DFT results

HfZrSn2O8 (Pmmm) was studied in r²SCAN (remark: without LO-TO splitting), where its top zone-centre optical mode equals 794 cm^-1.
Within GFN1-xTB (tight binding), Ga₇BAs₈ (Pm) (remark: without LO-TO splitting) is found to have a top zone-centre optical mode of 491 cm^-1.
Within PBE+D3(BJ), InGa3Te2Se2 (P3m1) (+2% uniaxial strain along [0001], other dimensions held) (remark: without LO-TO splitting) is found to have a top zone-centre optical mode of 279 cm^-1.
Pd₃Al (Pm3̄m) (with the lattice vectors of Ni₃Al) was studied in PET-OMat-S (machine-learned potential) (remark: without LO-TO splitting), where its top zone-centre optical mode equals 417 cm^-1.
Within RPBE, a two-dimensional crystal of CaPb₃I₈ (remark: without LO-TO splitting) is found to have a top zone-centre optical mode of 158 cm^-1.
Y₃GaP₄ (Pm3̄m) was studied in PET-MAD-S 1.6 (machine-learned potential) (remark: without LO-TO splitting), where its top zone-centre optical mode equals 290 cm^-1.
Within PBE, a two-dimensional crystal of Hf₂TiS₃Se₃ (biaxially strained in plane by +1%) (remark: without LO-TO splitting) is found to have a top zone-centre optical mode of 310 cm^-1.
Within RPBE, ordered Sc₀.₅In₀.₅N (R3̄m) (uniaxial [0001] strain of -4.5%) (remark: without LO-TO splitting) is found to have a top zone-centre optical mode of 567 cm^-1.
CsBr (Fm-3m) (on the lattice of CsCl) was studied in PBEsol (remark: without LO-TO splitting), where its top zone-centre optical mode equals 97 cm^-1. In experiments on unstrained CsBr (Pm-3m), the highest zone-centre phonon is 76.39 cm⁻¹ (measured phonon dispersion).
1T-SnSe2 (P-3m1) was studied in PBE+D3(BJ) (remark: without LO-TO splitting), where its top zone-centre optical mode equals 240 cm^-1.
Within SevenNet-0 (machine-learned potential), K2Al2SO3 (R-3m) (remark: without LO-TO splitting) is found to have a top zone-centre optical mode of 971 cm^-1.
CdPbAs₂ (P4̄m2) was studied in PBE (remark: without LO-TO splitting), where its top zone-centre optical mode equals 184 cm^-1.